{"formula": "NaLiBeO2", "sg": "Pbcm", "xc": "r2SCAN+rVV10", "calculated band gap [eV]": 4.13}
{"formula": "CoLi4O4", "sg": "Cmcm", "xc": "r2SCAN meta-GGA", "calculated band gap [eV]": 1.40}
{"formula": "Tc2MnBaO6", "sg": "R3", "xc": "r2SCAN+U", "calculated band gap [eV]": 1.46}
{"formula": "Cd2YCsTe4", "sg": "P3m1", "xc": "HSE06 hybrid DFT", "calculated band gap [eV]": 2.03}
{"formula": "Au2WTa2Li", "sg": "C2/m", "xc": "r2SCAN meta-GGA", "calculated band gap [eV]": 0.00}
{"formula": "CuPS4", "sg": "C2/c", "xc": "HSE06 hybrid DFT", "calculated band gap [eV]": 1.72}
{"formula": "CsAlF4 (cesium tetrafluoroaluminate)", "sg": "C2/c", "xc": "DFT (PBE)", "calculated band gap [eV]": 6.73}
{"formula": "RbAlF4", "sg": "P4/mbm", "xc": "DD-r2SCANH with spin-orbit coupling", "calculated band gap [eV]": 13.57}
{"formula": "1T-hafnium disulphide", "sg": "P-3m1", "xc": "HSE06 hybrid DFT", "calculated band gap [eV]": 1.94, "lab value": "band gap 1.96 eV (1T octahedral layered)"}
{"formula": "KNa(NO3)2", "sg": "R-3", "xc": "r2SCAN meta-GGA", "calculated band gap [eV]": 3.64}
{"formula": "VMnSe2", "sg": "R-3m", "xc": "r2SCAN meta-GGA", "calculated band gap [eV]": 0.68}
{"formula": "Li2NaF3", "sg": "Cmc21", "xc": "an optimally tuned hybrid", "calculated band gap [eV]": 12.82}
{"formula": "Al2Cr4VC3", "sg": "R-3m", "case": "spin polarization neglected", "xc": "r2SCAN meta-GGA", "calculated band gap [eV]": 0.00}
{"formula": "VTlNa2Se4", "sg": "I-42m", "xc": "r2SCAN+rVV10", "calculated band gap [eV]": 0.97}
{"formula": "AuLi2Cl", "sg": "R-3m", "xc": "HSE06 hybrid DFT", "calculated band gap [eV]": 0.78}
{"formula": "(SeCl3)(SO3Cl)", "sg": "P21", "xc": "r2SCAN+D4", "calculated band gap [eV]": 3.19}
{"formula": "VMoO5 (vanadyl molybdate)", "sg": "P4/n", "xc": "HSE06 hybrid DFT", "calculated band gap [eV]": 3.09, "lab value": "optical gap 0.9 eV (direct allowed extrapolation, lower of two edges, photoacoustic spectroscopy)"}
{"formula": "cherepanovite (rhodium monoarsenide)", "xc": "r2SCAN+rVV10", "calculated band gap [eV]": 0.00, "lab value": "band gap 0 eV (B31, a metal, no gap)"}
{"formula": "Zn6Pt2Pd4Sr3", "sg": "I4/mmm", "xc": "r2SCAN+rVV10", "calculated band gap [eV]": 0.00}
{"formula": "Gd3InSi", "sg": "Cmmm", "xc": "r2SCAN meta-GGA", "calculated band gap [eV]": 0.00}
{"formula": "ordered PdI2.5Br0.5", "sg": "P-1", "xc": "HSE06 hybrid DFT", "calculated band gap [eV]": 0.00}
{"formula": "AuPtPd", "sg": "P4mm", "xc": "DFT (PBE)", "calculated band gap [eV]": 0.00}
{"formula": "SnTiS3", "sg": "R-3", "xc": "r2SCAN+rVV10", "calculated band gap [eV]": 0.07}
{"formula": "chalcopyrite silver indium diselenide", "xc": "HSE06+D3", "calculated band gap [eV]": 1.00, "lab value": "band gap 1.2 eV (polycrystal, 295 K, optical transmittance)"}
{"formula": "SnK2Te5", "sg": "I4/mcm", "xc": "HSE06 hybrid DFT", "calculated band gap [eV]": 1.13}
{"formula": "CaTmNiGe3", "sg": "Cmmm", "xc": "r2SCAN meta-GGA", "remark": "4f levels left out", "calculated band gap [eV]": 0.00}
{"formula": "KGeCl3 (potassium germanium trichloride)", "sg": "P212121", "xc": "HSE06 hybrid DFT", "calculated band gap [eV]": 4.51}
{"formula": "SrTlBr3", "sg": "Pnma", "xc": "HSE06 hybrid DFT", "calculated band gap [eV]": 4.63}
{"formula": "Si2BrF7", "sg": "Cm", "xc": "HSE06 hybrid DFT", "calculated band gap [eV]": 6.73}
{"formula": "TaCs2OI5", "sg": "I4mm", "xc": "HSE06 hybrid DFT", "calculated band gap [eV]": 1.85}
{"formula": "La7Pt8Bi3", "sg": "P6/mmm", "xc": "DFT (PBE)", "calculated band gap [eV]": 0.00}
{"formula": "FeZn3S4", "sg": "P-4m2", "xc": "HSE06 hybrid DFT", "calculated band gap [eV]": 2.76}